When Ga2Al3PAs4 (R3m) is calculated with PBE+D3(BJ), the average volume per atom is 22.4 Å³/atom.

When CaCu5-type Ni5La (P = 4 GPa) is calculated with LDA (remark: doubtful), the average volume per atom is 12.9 Å³/atom. In experiments on Ni5La (P6/mmm) at ambient pressure, the volume is 14.42 Å³/atom (diffraction).

When SnMnCa (P4/nmm) is calculated with PET-OMat-S (machine-learned potential) (remark: not the ground state), the average volume per atom is 25.4 Å³/atom. In the lab, SnMnCa (P4/nmm) shows a volume of 25.16 Å³/atom (diffraction).

When Al2YSi2 (P-3m1) ([1-100] axis strained uniaxially by +2.4%) is calculated with r²SCAN, the average volume per atom is 20.2 Å³/atom. In experiments on unstrained Al2YSi2 (P-3m1), the volume is 20.06 Å³/atom (diffraction).

When Zr2HfS3Se3 (P3m1) ([11-20] axis strained uniaxially by -3%) is calculated with PET-MAD-S 1.6+D3(BJ) (machine-learned potential), the average volume per atom is 23.5 Å³/atom.

When HfTi3Ge2Si6 (P2) (at 12 GPa) is calculated with PBE, the average volume per atom is 14.1 Å³/atom.

When Al4RhNi2Co (Pmmm) is calculated with PET-OMat-S (machine-learned potential), the average volume per atom is 12.4 Å³/atom.

We ran PBE on AgBS2 (I-42d) and found that its average volume per atom is 16.4 Å³/atom.

When FeO (P42/mmc) is calculated with CHGNet 0.3.0 (machine-learned potential) (remark: not the ground state), the average volume per atom is 12.7 Å³/atom. Measurements on FeO (R-3m) find a volume of 10.04 Å³/atom (12 K, diffraction).

When Ge3Si3N8 (Pm) (biaxially strained by -0.8% in the (001) plane) is calculated with PET-OMAD-S (machine-learned potential), the average volume per atom is 11.3 Å³/atom.

We ran rVV10 on GeSb2Te4 (R3m) and found that its average volume per atom is 32.8 Å³/atom.

When ZnMgNI (R3m) is calculated with PBE+D3, the average volume per atom is 16.9 Å³/atom.